DFT results

| crystal | symmetry | system | experiment | method | remark | result |
|---|---|---|---|---|---|---|
| rhombohedral TiZn3Ga3 | R-3m, No. 166 | - | - | r2SCAN+SOC | - | density of states within about 0.2 eV of the Fermi level 0.293 states/eV per atom |
| monoclinic K4ZnNiSe4 | C2/m, No. 12 | - | - | SevenNet-l3i5 (machine-learned potential) | - | energy of formation -0.9 eV per atom |
| LiNbO2 | P63/mmc | +1% uniaxial strain along [11-20] | unstrained LiNbO2 (P63/mmc): volume 9.66 Å³/atom (diffraction) | GGA-PBEsol | - | volume 9 Å³ per atom |
| NaCl-type lanthanum monoxide | - | - | - | rVV10 | - | density of states within about 0.2 eV of the Fermi level 0.546 states/eV per atom; mean Fermi velocity 6.544 10⁵ m/s |
| CdPbGeO4 | Pmc21 | - | - | SCAN+rVV10 | - | volume 14 Å³ per atom |
| tetragonal potassium bismuth tungstate | I-4, No. 82 | - | - | MACE-MPA-0 (machine-learned potential) | - | lowest optical phonon at the zone centre (negative if imaginary) -45.70 cm⁻¹ |
| trigonal silver gallium telluride | P3m1, No. 156 | with the lattice vectors of InGaTe2 | - | LDA | - | density of states within about 0.2 eV of the Fermi level 0.752 states/eV per atom |
| monoclinic ScInY2N4 | C2/m, No. 12 | - | - | PET-OMat-S+D3(BJ) (machine-learned potential) | without LO-TO splitting | top optical phonon 579 cm⁻¹ |
| monoclinic BaHfAs2O8 | C2/m, No. 12 | - | - | r²SCAN | doubtful | mean electron mass 0.50 electron masses |
| rhombohedral LaLu3O6 | R3, No. 146 | - | - | GGA-PBEsol | - | lowest optical phonon at the zone centre (negative if imaginary) 107.5 cm⁻¹; mean electronic relative permittivity 4.496; long-wavelength refractive index (mean over directions) 2.120; birefringence (extraordinary less ordinary index) -0.062 |
| MgSnP2O8 | C2/m | -1.5% biaxial strain in the (100) plane, other dimensions held | - | GGA-PBEsol | - | static permittivity 8 |
| orthorhombic SrInCuS3 | Cmcm, No. 63 | - | - | PET-OMAD-S (machine-learned potential) | - | lowest optical phonon at the zone centre (negative if imaginary) 44.62 cm⁻¹ |
| cubic Mg3NSb | Pm-3m, No. 221 | - | - | r²SCAN | - | energy of formation -0.8 eV per atom |
| D03 Fe3Ge | - | biaxially strained by +2% in the (110) plane | unstrained Fe3Ge (Pm-3m): ordered moment 2.2 μB (for Fe, by magnetisation measurements) | r²SCAN | - | density of states within about 0.2 eV of the Fermi level 0.744 states/eV per atom; mean Fermi velocity 3.614 10⁵ m/s; spin polarisation near the Fermi level -50.32 %; largest spin moment on one atom 2.740 μB; energy relative to the unstrained cell 5.041 meV/atom; mean in-plane stress, positive in tension 2.424 GPa |
| monoclinic AlB3N4 | Cm, No. 8 | - | - | HSE | - | computed smallest direct gap 4.424 eV |
| Cu3Au-type MnPd3 | - | - | - | revTPSS | - | net moment 1.2 μB per atom |
| NaTlInNbTe4 | I222 | - | - | GGA-PBEsol | - | hole mass (harmonic mean over directions) 0.411 m_e; shear modulus (Hill average) 5.08 GPa; Young's modulus (Hill average) 14.11 GPa; Poisson's ratio (Hill average) 0.390; longitudinal speed of sound in a polycrystal 2.153 km/s |
| monoclinic CsCdHgGaSe4 | C2, No. 5 | - | - | LDA | - | volume 29 Å³ per atom |
| Nb2TiC3 | Immm | - | - | GGA-PBEsol | - | computed band gap 0.0 eV |
| orthorhombic Sr2SnTe3 | Immm, No. 71 | - | - | GGA-PBEsol | - | lowest optical phonon at the zone centre (negative if imaginary) -37.32 cm⁻¹ |
| tetragonal Y5Te | P4/mmm, No. 123 | - | - | AM05 | - | computed band gap 0.0 eV |
| rhombohedral Sc6WO12 | R-3, No. 148 | - | - | MACE-MPA-0 (machine-learned potential) | - | lowest optical phonon at the zone centre (negative if imaginary) 146.2 cm⁻¹ |
| AlGe | P-1 | - | - | LDA | - | density of states within about 0.2 eV of the Fermi level 0.044 states/eV per atom |
| tetragonal Hg2GeSiAs4 | I-4, No. 82 | +2% [001] uniaxial strain | - | GGA-PBEsol | - | lowest optical phonon at the zone centre (negative if imaginary) 25.65 cm⁻¹ |
| tetragonal Ca2LaAlN | P4/mmm, No. 123 | - | - | rev-vdW-DF2 | - | density of states within about 0.2 eV of the Fermi level 1.038 states/eV per atom |
| rhombohedral CdSiF6 | R-3, No. 148 | - | - | r2SCAN+D4+SOC | doubtful | hole mass (harmonic mean over directions) 2.581 m_e |
| tetragonal magnesium chloride | I-42d, No. 122 | - | - | GGA-PBEsol | - | mean distance to the nearest neighbour 2.347 Å; mean distance from Mg to its 4 nearest neighbours 2.347 Å |
| wurtzite CdS | P63mc | +0.75% shear strain between [0001] and [1-100] | - | r²SCAN | - | mean distance to the nearest neighbour 2.547 Å; shortest distance from Cd to its first shell of neighbours 2.546 Å; longest distance from Cd to its first shell of neighbours 2.552 Å |
| H2InI2Br3 | P1 | - | - | rVV10 | - | mean electron mass 0.53 electron masses |
| cubic NaLaRuH6 | F-43m, No. 216 | under +2.25% shear between [001] and [110] | - | HSE | - | computed band gap 3.7 eV |
| ZrTi3Cu4 | P4mm | - | - | r2SCAN+rVV10 | doubtful: it includes the strain energy of another functional's geometry | energy of formation -0.1 eV per atom |
| hexagonal BaPt5 | P6/mmm, No. 191 | - | - | GGA-PBEsol | - | Drude plasma energy (mean over directions) 4.360 eV; Drude plasma energy (in the basal plane) 4.033 eV; Drude plasma energy (along c) 4.951 eV; resistivity times mean free path, ρλ (mean over directions) 14.01 10⁻¹⁶ Ω m²; resistivity times mean free path, ρλ (in the basal plane) 16.86 10⁻¹⁶ Ω m²; resistivity times mean free path, ρλ (along c) 10.47 10⁻¹⁶ Ω m² |